First-principles data

tetragonal GaP (I-4m2) / MS2 / volume: 16.3 Å³/atom [lab value: GaP (F-43m): volume 20.24 Å³/atom (diffraction)]
ε-TiO / WC (remark: doubtful) / density of states within about 0.2 eV of the Fermi level: 0.140 states/eV per atom
Hf4CN3 (Cmmm) / PBE / volume: 11.8 Å³/atom
Na2ScBiSb (P4/nmm) / PBEsol / volume: 30.3 Å³/atom